tetragonal GeLa4O4Pb3 (#107) by GAM => formation energy -1.82 eV per atom
monoclinic Ge4MoNb (#12) by r²SCAN-L (remark: doubtful: it includes the strain energy of another functional's geometry) => formation energy -0.11 eV per atom
η-AuSn4 (#68) by PET-OMat-S (machine-learned potential) => volume 26.4 Å³ per atom; vs experiment: AuSn4 (Aea2): volume 24.84 Å³/atom (diffraction)
HfPt3S8 (P-3m1), +1.5% biaxial strain in the (0001) plane by MACE-MPA-0+D3(BJ) (machine-learned potential) => energy relative to the unstrained cell 5.285 meV/atom, mean in-plane stress, positive in tension 2.945 GPa
tetragonal Ba2Pd (#139) by PBEsol (remark: without LO-TO splitting) => highest zone-center phonon 102 cm⁻¹
tetragonal CaMn2NSi2 (#139) by MACE-MPA-0 (machine-learned potential) (remark: not the ground state) => volume 14.0 Å³ per atom
MnGaAl (P42/mmc) by v2-sregTM => computed band gap 0.00 eV
triclinic AsCdP3Sn2Zn (#1) by PBEsol => volume 24.3 Å³ per atom